Simulation summary

intermetallic Ta2CuAl5 (space group P4/mmm, tetragonal) by PET-MAD-S 1.6 (machine-learned potential) => second-order elastic constant C44 113.0 GPa, VRH Poisson's ratio 0.185, polycrystalline P-wave velocity 6.132 km s⁻¹, aggregate shear-wave velocity VS 3.813 km s⁻¹, Debye temperature derived from elastic moduli 504.5 K
lead niobate (PbNb2O6) (space group R3, rhombohedral), under biaxial strain of +0.5% in the (0001) plane by PBEsol => computed lowest direct bandgap 2.710 eV
Cd2SeS (space group P-4m2, tetragonal) by PBEsol => a 4.215 Å, lattice constant c 5.960 Å, ρ 5.267 g cm⁻³, mean nearest-neighbour distance 2.561 Å, distance from cadmium to the closest atom in its first coordination shell 2.540 Å, longest Cd bond length in the first coordination shell 2.624 Å
3C-gallium monophosphide by MACE-MPA-0 (machine-learned potential) => G_VRH 41.22 GPa, isotropic Young's modulus in the Voigt–Reuss–Hill (VRH) scheme 105.6 GPa, second-order elastic constant C11 120.6 GPa, second-order elastic constant C12 60.00 GPa, second-order elastic constant C44 50.64 GPa, VRH Poisson's ratio 0.281 [expt.: shear modulus = 56.5 GPa, Young's modulus = 140 GPa, C11 = 141.2 GPa (cubic ZnS structure), C12 = 63 GPa (zincblende), C44 = 70 GPa, Poisson's ratio = 0.31 (single crystal)]
intermetallic AuAgSn3 (space group C2, monoclinic) by PBEsol => DOS within ~0.2 eV of EF 0.375 states/eV per atom
titanium (Ti) (space group Im-3m, cubic) by LAK => net magnetization 1.5 μB/atom
MgZnGaAl3O8 (space group R3m), +1.6% biaxial strain in the (0001) plane, other dimensions held by PBEsol => average electron effective mass 0.32 m0
zirconium titanium nitride Zr3TiN4 (space group R-3m, rhombohedral) by PBEsol => DOS within ~0.2 eV of EF 0.328 states/eV per atom
cesium tin lead iodide Cs2SnPbI6 (space group P4/m, tetragonal) by PBE+D3 => reciprocal of the direction-averaged inverse hole effective mass 0.153 m0
Ge5Si7 (space group P3m1, trigonal) by GFN1-xTB (tight binding) => mean atomic volume 23 A^3/atom
ScInN2 (space group R-3m) by GW (G₀W₀@PBE) => computed energy band gap 2.9 eV
cubic antiperovskite Ca3BiN by revTPSS => mean atomic volume 24 A^3/atom [expt.: volume = 23.36 Å³/atom (diffraction)]
TiSiC2 (space group P63mc, hexagonal), under biaxial strain of -1% in the (0001) plane by r2SCAN => average electron effective mass 0.38 m0
silver gallium antimonide Ag6GaSb (space group Pmm2, orthorhombic), -1.5% [100] uniaxial strain by r2SCAN => DOS within ~0.2 eV of EF 0.278 states/eV per atom, E_strain 0.984 meV/atom, uniaxial tensile stress (negative in compression) -1.047 GPa
Ga4AlP2As3 (space group R3m, rhombohedral) by HSE06 => computed energy band gap 1.9 eV
potassium lanthanum titanium oxide KLaTi2O6 (space group P4/mmm, tetragonal), under biaxial strain of -1.6% in the (001) plane by AM05 (remark: doubtful) => average electron effective mass 0.58 m0
titanium niobium selenide TiNb2Se6 (space group R-3, rhombohedral) by PET-MAD-S 1.6 (machine-learned potential) (remark: doubtful: it includes the strain energy of another functional's geometry) => ΔEf -1.1 eV atom⁻¹
SnSi5Ge6 (space group P3m1, trigonal), under biaxial strain of -3% in the (0001) plane by PBEsol => E_strain 22.12 meV/atom, average in-plane stress (tensile positive) -5.387 GPa
lutetium orthotantalate (LuTaO4) (space group P-4m2, tetragonal) by PBE => ΔEf -3.0 eV atom⁻¹
A15 Ti3Ir by r2SCAN => mean atomic volume 16 A^3/atom [expt.: volume = 15.64 Å³/atom (diffraction)]
SFWO (Sr2FeWO6) (space group Fm-3m, cubic) by PBE => net magnetization 0.4 μB/atom
yttrium aluminum nitride YAlN2 (space group C2/m, monoclinic) by LDA => average electron effective mass 0.41 m0
strontium zirconium titanium oxide Sr2ZrTiO6 (space group Amm2, orthorhombic) by GW (G₀W₀@PBE) => computed lowest direct bandgap 4.034 eV
K2TlInO2Se2 (space group Pmm2, orthorhombic), +2.4% [100]/[001] shear strain by rev-vdW-DF2 => DOS within ~0.4 eV of EF 0.214 states/eV per atom